tetragonal CSi<sub>3</sub> [#115], +2.25% [100]/[001] shear strain | GGA-PBEsol | calculated VBM–CBM gap: 0.0 eV
4H-SiC, starting from the P63mc structure | HSEsol | calculated VBM–CBM gap: 3.1 eV [expt.: band gap = 3.26 eV (4H, below 5 K)]
monoclinic CdSnGe<sub>2</sub>O<sub>7</sub> [#5] | vdW-DF-C09 | calculated VBM–CBM gap: 1.5 eV
cubic TlI [#221] | GGA-PBEsol | calculated VBM–CBM gap: 1.3 eV [expt.: TlI (Cmcm): band gap = 2.8 eV]
trigonal GaAl<sub>2</sub>BN<sub>4</sub> [#156], under an applied pressure of 12 GPa | GLLB-SC | calculated VBM–CBM gap: 5.7 eV
CdZnS2 [P3m1], +2% uniaxial strain along [0001] | GW (G0W0@PBE) | calculated VBM–CBM gap: 2.3 eV
AuFeP [P-62m] | LDA | calculated VBM–CBM gap: 0.0 eV
tetragonal Hf<sub>3</sub>ZrO<sub>8</sub> (hafnium zirconium oxide) [#115], (001) in-plane biaxial strain of +2.4%, no out-of-plane cell relaxation | GW (G0W0@PBE) | calculated VBM–CBM gap: 5.5 eV
tetragonal YNbO<sub>4</sub> (yttrium niobium oxide) [#115], under an applied pressure of 10 GPa | LDA | calculated VBM–CBM gap: 1.4 eV [expt.: YNbO4 (C2/c) at ambient pressure: band gap = 4.4 eV (transmittance)]
orthorhombic La-Fe-Ni-Ga compound La<sub>2</sub>FeNiGa<sub>4</sub> [#38], under biaxial strain of +3.6% in the (001) plane | vdW-DF-C09 | calculated VBM–CBM gap: 0.0 eV
SnO [P4/nmm], on the lattice of PbO | LDA | calculated VBM–CBM gap: 1.1 eV [expt.: unstrained SnO (P4/nmm): band gap = 0.7 eV (indirect, optical absorption)]
tetragonal VWGe<sub>2</sub>Si<sub>2</sub> [#123], under biaxial strain of -1% in the (001) plane | optB86b-vdW | calculated VBM–CBM gap: 0.0 eV
tetragonal HfZr<sub>2</sub>SnS<sub>8</sub> (hafnium zirconium tin sulfide) [#82] | GGA-PBEsol | calculated VBM–CBM gap: 0.8 eV
orthorhombic SnPbZrNbO<sub>6</sub> [#44], [100] axis strained uniaxially by -1.5% | r²SCAN | calculated VBM–CBM gap: 0.0 eV
tetragonal Li<sub>2</sub>BaTa<sub>2</sub>O<sub>7</sub> (lithium barium tantalum oxide) [#139], constrained to the Li<sub>2</sub>SrTa<sub>2</sub>O<sub>7</sub> lattice | LDA | calculated VBM–CBM gap: 2.1 eV
Y2InGaO6 [R3], at 16 GPa | GGA-PBEsol | calculated VBM–CBM gap: 3.1 eV
monoclinic K<sub>2</sub>S<sub>2</sub>O<sub>4</sub>ClF [#6], [100] axis strained uniaxially by -3% | HSE06@PBE | calculated VBM–CBM gap: 2.6 eV
SnMoTe4 [P3m1], at 4 GPa | LDA | calculated VBM–CBM gap: 0.0 eV
NbMo2CrN4 [P2/m], +1.5% biaxial strain in the (100) plane | GGA-PBE | calculated VBM–CBM gap: 0.0 eV
monoclinic GeSi<sub>2</sub>N<sub>4</sub> [#9], [001] axis strained uniaxially by -1% | HSE06@PBE | calculated VBM–CBM gap: 5.0 eV
monoclinic Co<sub>2</sub>GeSi [#4], uniaxial ε_[001] = -1.5%, ε<sub>⊥</sub> = 0 | revPBE | calculated VBM–CBM gap: 0.0 eV
BeSrF4 [Pmmn] | LAK | calculated VBM–CBM gap: 7.8 eV
rhombohedral WMoS<sub>4</sub> (tungsten molybdenum sulfide) [#160] | PBE+D3(BJ) | calculated VBM–CBM gap: 0.8 eV [expt.: Mo0.5W0.5S2 (R3m): optical gap = 1.87 eV (nanostructure, 1 layer, 295 K, reflectance contrast)]
cubic Sr<sub>2</sub>TiMnO<sub>6</sub> (strontium titanium manganese oxide) [#225] | HSE (remark: not the ground state) | calculated VBM–CBM gap: 2.5 eV
monoclinic Sc<sub>2</sub>AlN<sub>3</sub> (scandium aluminum nitride) [#15], under biaxial strain of +1.5% in the (100) plane | LDA | calculated VBM–CBM gap: 0.3 eV
hexagonal GaN (gallium nitride) [#194], under an applied pressure of 6 GPa | HSE06@PBE | calculated VBM–CBM gap: 2.3 eV [expt.: GaN (adamantine) at ambient pressure: band gap = 3.4 eV (300 K)]
tetragonal HfO<sub>2</sub>, under biaxial strain of -1% in the (001) plane | mBJ | calculated VBM–CBM gap: 6.4 eV [expt.: HfO2 (phase not stated): band gap = 6.0 eV (gate oxide)]
rhombohedral TiFeI<sub>6</sub> (titanium iron iodide) [#146] | LDA+U | calculated VBM–CBM gap: 0.6 eV
CuInPI [I212121], +3% biaxial strain in the (100) plane, other dimensions held | LDA | calculated VBM–CBM gap: 0.3 eV
InScZnO4 [R3m], +1.5% uniaxial strain along [1-100] | HSE | calculated VBM–CBM gap: 3.4 eV
trigonal InAlP<sub>2</sub> (indium aluminum phosphide) [#156], 17% unlike-species pairs, P3m1 ordering | HSE | calculated VBM–CBM gap: 1.8 eV [expt.: In0.5Al0.5P (zincblende random alloy, F-43m): smallest direct gap = 2.6 eV (film, low-temperature optical absorption)]
orthorhombic SnGeO<sub>4</sub> [#65], under biaxial strain of +1.5% in the (001) plane | RPBE | calculated VBM–CBM gap: 0.7 eV